Simulation summary

Nb (Im-3m) by LDA (remark: doubtful) → average DOS within approximately ±0.4 eV of the Fermi level 1.306 states/eV per atom
Zr₃HfS₂Se₄Te₂, isolated sheet by r2SCAN → CBM depth below vacuum 4.97 eV
(010) PbMgS₂ surface (Pmmn), 8.5 Å thick film by PBE → CBM depth below vacuum 3.20 eV
(010) CoZrH₃ surface (Cmcm), 20.6 Å thick film by PBEsol → vacuum work function 4.81 eV
Ta, film with its surfaces parallel to the (110) planes, approximately 9 Å thick, with Ti on the outermost Ta sites by MS2 (remark: doubtful) → vacuum work function 3.91 eV
(010) Nb₂AsP surface (Imm2), 8.5 Å thick film by PBEsol → theoretical energy band gap 0.00 eV
MoWTe₄ (P6̄m2) by LDA → theoretical maximum gap around the Fermi energy 0.693 eV, theoretical energy of the lowest unoccupied state relative to the highest occupied state 0.693 eV
(110) zincblende GaP surface (F4̄3m), 11.7 Å thick film by PBEsol → CBM depth below vacuum 4.28 eV; vs observed: electron affinity 3.74 eV ((110) face, photoemission ionisation energy less the band gap)
GeSiO₄ (Cmmm), Al atom occupying a Si lattice site, substituted fraction x = 1/4 by PET-OMAD-S (machine-learned potential) → substitutional energy 1.12 eV
CsLaNF (R3m), S substituting for N, 1 in 7 by PBEsol → theoretical maximum gap around the Fermi energy 1.607 eV, theoretical energy of the lowest unoccupied state relative to the highest occupied state 0.000 eV
(100) Pd₂GeSi surface (Pmn2₁), 6.9 Å thick film by PBE (remark: doubtful: it includes the strain energy of another functional's geometry) → surface energy 1.25 J/m²
Al₂IrFe (Fm3̄m) by WC (remark: doubtful) → average DOS within approximately ±0.4 eV of the Fermi level 0.606 states/eV per atom